Q: What does DFT (PBEsol) give for MnFe3 (P4/mmm)?
A: The total magnetic moment per atom is 1.80 μ_B/atom.

Task: estimate the hybrid DFT (HSE06) result for ErAgOS (I-4m2).
Answer: total magnetic moment per atom 0.73 μ_B/atom

Q: What does PBE+U give for KGdGeS4 (P21)?
A: The total magnetic moment per atom is 1.00 μ_B/atom.

Task: estimate the r2SCAN+rVV10 result for Ba2CoWO6 (Fm-3m) (+1.5% biaxial strain in the (001) plane).
Answer: total magnetic moment per atom 0.30 μ_B/atom
In the lab, unstrained Ba2CoWO6 (Fm-3m) shows a saturation moment per atom of 0.21 μB (in a saturating field, 1.6 K, pulsed-field magnetization).

Q: What does DFT (PBEsol) give for MnFePtCo (P4mm)?
A: The total magnetic moment per atom is 2.18 μ_B/atom.

Q: What does DFT (r2SCAN) give for 3C-barium ruthenate (+2% uniaxial deformation along [111]) (remark: doubtful)?
A: The total magnetic moment per atom is 0.46 μ_B/atom.
When unstrained BaRuO3 (3C cubic perovskite, Pm-3m) is measured, the saturation moment per atom is 0.16 μB.

Q: What does DFT-LDA give for MnCo3 (Pm-3m) (constrained to the IrCo3 lattice) (remark: doubtful)?
A: The total magnetic moment per atom is 0.19 μ_B/atom.
When unstrained Co0.75Mn0.25 (alloy, Fm-3m) is measured, the saturation moment per atom is 0.5 μB (magnetisation).

Q: What does vdW-DF2 give for MnFeCoPd (P4mm)?
A: The total magnetic moment per atom is 0.00 μ_B/atom.

Task: estimate the DFT (PBE) result for CoAl2 (P-3m1).
Answer: total magnetic moment per atom 0.17 μ_B/atom

Q: What does WC give for Fe3Ag (Pm-3m)?
A: The total magnetic moment per atom is 1.87 μ_B/atom.

Q: What does WC give for manganese (Im-3m) (remark: not the ground state)?
A: The total magnetic moment per atom is 0.74 μ_B/atom.

Q: What does DFT (PBEsol) give for CrMoN2 (R-3m) (remark: not the ground state)?
A: The total magnetic moment per atom is 0.66 μ_B/atom.

Task: estimate the DFT (r2SCAN) result for cobalt (Im-3m).
Answer: total magnetic moment per atom 1.92 μ_B/atom
Measurements on it find a saturation moment per atom of 1.41 μB (bcc).

Q: What does DFT (PBEsol) give for vanadium borate (R-3c) (constrained to the CrBO3 lattice)?
A: The total magnetic moment per atom is 0.40 μ_B/atom.
In experiments on unstrained VBO3 (R-3c), the net moment is 0.362 μB/atom (from static magnetisation).

Q: What does rev-vdW-DF2 give for FeNbO2Se2 (P2/m) (ferromagnetic)?
A: The total magnetic moment per atom is 0.51 μ_B/atom.

Task: estimate the PBE+U result for SrSc2NiO5 (I4/mcm).
Answer: total magnetic moment per atom 0.22 μ_B/atom

Q: What does DFT (PBE) give for FePd2Pt (Fmmm) (ferromagnetic)?
A: The total magnetic moment per atom is 1.00 μ_B/atom.

Q: What does DFT (r2SCAN) give for ordered W0.5Mo0.5Co3 (P-6m2)?
A: The total magnetic moment per atom is 0.48 μ_B/atom.

Task: estimate the RPBE result for PdCo3 (Cmmm).
Answer: total magnetic moment per atom 1.43 μ_B/atom

Task: estimate the DFT (r2SCAN) result for BaNb2V2O11 (R-3m).
Answer: total magnetic moment per atom 0.00 μ_B/atom

Task: estimate the DFT (PBEsol) result for tetrataenite (NiFe) (shear strain of +1.8% between the [110] and [001] directions).
Answer: total magnetic moment per atom 1.58 μ_B/atom
In the lab, unstrained NiFe (alloy, Fm-3m) shows a saturation moment per atom of 1.64 μB (magnetic induction).

Q: What does DFT (PBEsol) give for ZrFe6Si6 (Cmmm)?
A: The total magnetic moment per atom is 0.00 μ_B/atom.

Task: estimate the DFT (PBEsol) result for Mn2Co2N (Cmmm).
Answer: total magnetic moment per atom 1.32 μ_B/atom

Q: What does DFT-LDA give for CoRu3Si4 (Pm) (external pressure of 6 GPa)?
A: The total magnetic moment per atom is 0.02 μ_B/atom.